DFT results

LC-ωPBE gives CO2 (carbon dioxide) (P42/mnm, tetragonal) (at 6 GPa) (remark: doubtful: the step to a band edge, which was taken from another method's bands, may not hold here) a calculated electronic band gap of 14.26 eV.
AM05 gives Sc3Pd2Ga4 (P-6, hexagonal) a V/N of 16.9 A^3/atom.
hybrid DFT (HSE06) gives elemental bismuth-IV (+3% uniaxial strain along [001]) a V/N of 31.6 A^3/atom. As measured, unstrained Bi (R-3m) has a volume of 35.38 Å³/atom (diffraction).
DFT (PBEsol) predicts that PdSn4 (Ccce, orthorhombic) (+3% biaxial strain in the (001) plane) has a V/N of 24.0 A^3/atom. Experiment gives unstrained PdSn4 (Ccce) a volume of 23.55 Å³/atom (diffraction).
hybrid DFT (HSE06) gives Cs2NaYbCl6 (Fm-3m, cubic) (+2.4% biaxial strain in the (001) plane) a volumetric mass density of 3.490 g/cm^3, an avg. NN distance r_NN of 2.849 Å, a smallest first-neighbour distance of chlorine of 2.574 Å, a maximum first-shell Cl–neighbour separation r_max of 2.902 Å and an out-of-plane strain ε_⊥ for the (001) orientation of -1.248 %.
rVV10 predicts that CSe2 (carbon diselenide) (Pa-3, cubic) (at 6 GPa) has an electron band mass of 1.32 m_0.
r2SCAN+rVV10 predicts that SbOBr (antimonyl bromide) (P4/nmm, tetragonal) (+3% biaxial strain in the (001) plane) has a V/N of 20.2 A^3/atom.
B3PW91 gives GeSb6S10 (R-3m) a calculated electronic band gap of 1.23 eV.
hybrid DFT (HSE06) predicts that ScCuHfSe4 (Imma, orthorhombic) has a calculated electronic band gap of 0.60 eV.
PET-MAD-S 1.6 (machine-learned potential) gives Pd2CoSn4 (C2/m, monoclinic) (-3% biaxial strain in the (001) plane) an E(ε) − E(0) of 15.12 meV/atom and a mean in-plane stress (negative in compression) of -4.315 GPa.
DFT (r2SCAN) gives ordered LaZn0.25Cd0.5Hg0.25Si (C2, monoclinic) a smallest first-neighbour distance of silicon of 2.403 Å and a maximum first-shell Si–neighbour separation r_max of 2.588 Å.
hybrid DFT (HSE06) gives Fr9SbAs2 (Immm, orthorhombic) a volumetric mass density of 6.334 g/cm^3, an avg. NN distance r_NN of 3.924 Å, a lattice parameter a of 6.518 Å, a lattice constant b of 9.353 Å, a c-axis length of 19.60 Å and a ⟨d_NN⟩ (As site, 14-fold coordination) of 4.274 Å.
SCAN predicts that ScCo2C (P6222, hexagonal) (at 10 GPa) has a density of states within about 0.4 eV of the Fermi energy of 0.765 states/eV per atom.
DFT (PBEsol) predicts that Mn3FePt2Ni6 (Pmm2, orthorhombic) has a density of states within about 0.4 eV of the Fermi energy of 1.063 states/eV per atom, a spin polarisation in the vicinity of the Fermi level of 14.49 % and a highest spin magnetic moment among all atomic sites of 3.291 μB.
LAK gives NiSi (nickel monosilicide) (Pmmn, orthorhombic) (+1.2% shear strain between [100] and [001]) a calculated electronic band gap of 0.00 eV. When unstrained NiSi (Pnma) is measured, the band gap is 0 eV (metallic, no gap).
SevenNet-l3i5 (machine-learned potential) gives RuNiCo4 (C2/m, monoclinic) a polycrystalline shear modulus in the Voigt-Reuss-Hill approximation of 92.67 GPa, a modulus of elasticity (Hill average) of 240.4 GPa, a ν_VRH of 0.297, a v_L (polycrystal) of 5.935 km/s, an isotropic aggregate V_S of 3.190 km/s and a Debye temperature Θ_D from the average sound velocity of 462.9 K.
hybrid DFT (HSE06) gives Zr4PbSiN2 (P2/m, monoclinic) (on the lattice of Ti4PbSiN2) a calculated electronic band gap of 0.00 eV.
LDA+U gives VOF2 (vanadium(IV) oxyfluoride) (Imm2, orthorhombic) (spins up-down-up-down) a highest spin magnetic moment among all atomic sites of 0.764 μB and an energy relative to the ferromagnetically initialized solution of -0.259 meV per V atom.
DFT (PBEsol) gives MnNiS2O8 (P-3m1) a net magnetic moment μ of 0.58 μB/atom.
DFT (PBEsol) predicts that HgSbAs (P3m1, trigonal) has a bulk modulus B_0 of 41 GPa.
SG4 predicts that Hg3S2Se (P-4m2) (P-4m2 order with 44% unlike pairs) has a V/N of 26.6 A^3/atom.
DFT (r2SCAN) gives MoAs2 (molybdenum diarsenide) (Cmc21, orthorhombic) (at 3 GPa) a lattice parameter a of 3.253 Å, a lattice constant b of 11.71 Å, a c-axis length of 5.286 Å, a volumetric mass density of 8.110 g/cm^3, an avg. NN distance r_NN of 2.452 Å and a smallest first-neighbour distance of arsenic of 2.391 Å.
PBEsol+DMFT gives body-centered cubic vanadium metal (+2.25% uniaxial strain along [111], other dimensions held) a calculated electronic band gap of 0.00 eV. Experiment gives unstrained V (Im-3m) a band gap of 0 eV (a metal, no gap).
hybrid DFT (HSE06) predicts that CSi4 (I41/amd, tetragonal) has a density of states within about 0.2 eV of the Fermi energy of 0.040 states/eV per atom.